formula	space group	case	method	result	measured
NdOCl	Cmme	on the lattice of NdOBr	DFT-HSE06	calculated VBM–CBM gap 4.75 eV	NdOCl (P4/nmm): band gap 4.57 eV (nanostructure)
Ca2CuAsO4	P4/mmm	-	MACE-MPA-0 (machine-learned potential)	lowest optical phonon frequency at Γ (imaginary shown as negative) -286.6 1/cm	-
ZrHf2NbN4	Cmmm	+1.2% [010] uniaxial strain	DFT-PBEsol	longest Hf bond length in the first coordination shell 2.268 Å; mean transverse normal strain -0.179 %	-
germanium	-	sheet	DFT-PBEsol	mean NN distance 2.335 Å; thickness d from the bottommost to the topmost atom 0.000 Å; cell length a 4.045 Å; average of the 3 shortest interatomic distances from the Ge site 2.335 Å	-